With SCAN+rVV10, we obtain for Ti$_2$Rh$_2$ZnCu [C2/m] a density of electronic states g(E) within roughly 0.2 eV on either side of the Fermi level of 0.617 states/eV per atom.
With PET-OMAD-S (machine-learned potential), we obtain for GePb$_{11}$ [P31m] (remark: without LO-TO splitting) an ω$_{max}$(Γ) of 164 cm^-1.
Calculations on Ti2Fe2RhNiAl2 [P-4m2] with PET-OMat-S (machine-learned potential) yield a compression modulus of 180 GPa.
With r²SCAN+D4, we obtain for C$_7$Cl$_9$N [Fdd2] a volume per atom of 20.9 Å³/atom.
With EAM (force field), we obtain for C15 ZrCo$_2$ (ε$_{biax}$ = +1.5% in the (001) plane, all other strains zero) an energy relative to the unstrained structure of 6.653 meV atom⁻¹ and a direction-averaged in-plane stress σ$_{ip}$ (positive for tension) of 4.934 GPa.
Calculations on kesterite MgCu$_2$SnSe$_4$ with DFT (r2SCAN) yield a formation energy of -0.62 eV atom⁻¹.
With DFT (PBEsol), we obtain for CuBSSe [Cc] (at 12 GPa) a calculated E$_{gap}$ of 1.06 eV.
Calculations on C$_4$H$_5$NO$_4$Se [P$\bar{1}$] (using the C$_4$H$_5$NO$_4$S cell parameters) with DD-RSH-CAM yield a calculated min. direct gap of 5.793 eV.
Calculations on 1T-TiS2 [P-3m1] with GFN1-xTB (tight binding) (remark: doubtful: it relaxed to a cell whose proportions differ from the given one's by over 8%) yield a density of electronic states g(E) within roughly 0.2 eV on either side of the Fermi level of 1.671 states/eV per atom, an average band velocity magnitude at E$_F$ of 0.515 10⁵ m/s, a VRH shear modulus G of 15.46 GPa, a Young's modulus E in the Hill approximation of 41.84 GPa, an E − E(C2/m) of 16.79 meV atom⁻¹ and a VRH Poisson's ratio of 0.353.
Calculations on PbCdSnSe$_3$ [Imm2] with PET-OMat-S (machine-learned potential) (remark: without LO-TO splitting) yield an ω$_{max}$(Γ) of 138 cm^-1.
Calculations on PbSbSe2I [C2/m, no. 12] with hybrid DFT (HSE06) yield a calculated min. direct gap of 1.552 eV.
With DFT (r2SCAN), we obtain for Zr3Nb2C4 [C2/m] a ρ of 6.842 g/cm^3, a ⟨d$_{NN}$⟩ of 2.227 Å, an a-axis length of 10.96 Å, a unit-cell edge length b of 3.293 Å, a unit-cell parameter c of 8.047 Å and a conventional unit cell angle β of 122.0 °.
Calculations on ε-TiO ((0001) biaxial strain, ε = -0.75%) with PET-OMat-S (machine-learned potential) yield an energy relative to the unstrained structure of 1.757 meV atom⁻¹ and a direction-averaged in-plane stress σ$_{ip}$ (positive for tension) of -3.588 GPa.
With DFT (LDA), we obtain for VPt$_2$S$_6$ [R$\bar{3}$] (ferromagnetic configuration) (remark: doubtful: it includes the strain energy of another functional's geometry) a formation energy of -0.57 eV atom⁻¹.
With LMBJ, we obtain for In$_2$HfZrF$_{10}$ [Cm] (using the In$_2$ZrTiF$_{10}$ cell parameters) (remark: doubtful) a hole conductivity effective mass (directional harmonic mean) of 1.437 m_0.
Calculations on C5H4N2O3S2 [P-1] with rVV10 yield a volume per atom of 10.9 Å³/atom. Experiment gives it a volume of 11.38 Å³/atom (293 K, diffraction).
Calculations on Ag3CuBr8 [R-3m] (at 1 GPa) with DFT (PBEsol) yield a density of electronic states g(E) within roughly 0.4 eV on either side of the Fermi level of 0.824 states/eV per atom.
With DFT (PBEsol), we obtain for ε-Ag3Sn [Pmmn] (+2% biaxial strain in the (100) plane, other dimensions held) a calculated E$_{gap}$ of 0.00 eV. When unstrained Ag3Sn (Pmmn) is measured, the band gap is 0 eV (a metal, no gap).
With DFT (PBEsol), we obtain for CoCu3In4 [P4/mmm] a volume per atom of 16.0 Å³/atom.
Calculations on Fe3Sn [P63/mmc] (+0.5% uniaxial strain along [1-100]) with DFT (PBEsol) yield a net magnetization of 1.64 μB/atom. In the lab, unstrained Fe3Sn (P63/mmc) shows a saturation moment per atom of 1.7 μB (single crystal, 2 K, SQUID magnetometry).
With r²SCAN+rVV10, we obtain for WO$_2$ [Pbcn] a volume per atom of 10.8 Å³/atom. In experiments on WO2 (P21/c), the volume is 11.09 Å³/atom (diffraction).
With DFT (LDA), we obtain for AuCl$_3$ [P2$_1$/c] ((001) biaxial strain, ε = +3%) a conduction-band effective mass of 1.86 m_0.
Calculations on face-centered cubic Ar ((111) biaxial strain, ε = +0.8%) with DFT (LDA) (remark: doubtful) yield a hole conductivity effective mass (directional harmonic mean) of 1.940 m_0.
With LAK, we obtain for Sr$_2$TeSe$_2$ [I4/mmm] (pressure: 1 GPa) a hole conductivity effective mass (directional harmonic mean) of 0.604 m_0.